Relaxed structures from a DFT study of interstitial W in La2O3 (Ia-3)

They can include metastable forms and reference structures, such as a clean host or a free molecule. Learned potentials proposed many of the starting structures, and made any amorphous part.

A periodic cell (La32O48W, charge +4), relaxed in DD-RSH-CAM:
81
Lattice="0 0 -11.3787 0 11.3787 0 11.3787 0 0" pbc="T T T"
La 2.863 3.169 -11.372
O 7.229 4.24 -10.287
O 4.13 1.472 -10.217
O 1.53 7.178 -10.164
O 10.201 1.601 -9.952
O 4.438 9.756 -9.967
O 1.18 4.102 -9.917
O 9.575 9.788 -9.9
O 1.476 10.323 -9.854
O 7.145 1.256 -9.808
O 4.223 4.563 -9.824
O 7.156 7.5 -9.773
O 9.773 7.206 -8.99
La 5.635 2.851 -8.886
La 0.313 8.646 -8.749
La 3.189 0.044 -8.551
La 8.878 0.29 -8.567
La 8.188 5.397 -8.501
La 2.499 5.643 -8.516
W 8.533 8.533 -8.533
La 5.375 8.419 -8.319
La 0.054 2.838 -8.18
O 7.293 9.86 -8.082
O 9.922 4.431 -7.258
O 9.909 9.565 -7.295
O 1.465 1.125 -7.242
O 4.509 1.584 -7.15
O 4.212 6.742 -7.213
O 7.492 7.279 -7.168
O 6.867 4.086 -7.115
O 1.25 7.31 -7.099
O 4.158 9.888 -6.903
O 9.839 1.447 -6.78
O 1.559 4.215 -6.849
La 2.827 2.519 -5.695
La 11.37 5.693 -5.69
La 0.028 0.025 -5.618
La 5.574 0.053 -5.616
La 8.56 3.157 -5.614
La 5.659 5.622 -5.639
La 2.867 8.181 -5.615
La 8.572 8.751 -5.498
O 7.224 1.446 -4.557
O 4.144 4.224 -4.542
O 1.593 9.909 -4.51
O 9.794 7.124 -4.449
O 6.812 9.805 -4.318
O 1.138 1.55 -4.238
O 10.226 4.128 -4.201
O 4.556 7.224 -4.217
O 4.22 1.14 -4.144
O 7.162 4.51 -4.069
O 1.47 6.845 -4.094
O 9.931 10.169 -4.113
La 5.695 2.842 -3.168
La 0.04 8.523 -3.146
La 8.191 0.029 -2.891
La 3.188 5.687 -2.853
La 2.5 0 -2.834
La 8.875 5.658 -2.798
La 11.372 2.844 -2.519
La 5.649 8.544 -2.541
O 9.904 1.176 -1.619
O 7.136 6.896 -1.575
O 4.218 10.221 -1.594
O 6.841 1.559 -1.487
O 4.551 4.138 -1.451
O 1.468 4.547 -1.544
O 1.133 9.841 -1.47
O 10.255 7.26 -1.371
O 4.096 7.157 -1.179
O 7.274 9.941 -1.239
O 1.546 1.463 -1.145
O 9.843 4.241 -1.132
La 8.495 8.314 -0.189
La 8.508 2.53 -0.073
La 0.114 5.634 -0.071
La 5.66 5.662 -0.068
La 2.822 8.884 -0.073
La 0.029 0.065 -0.049
La 5.698 11.371 0.001
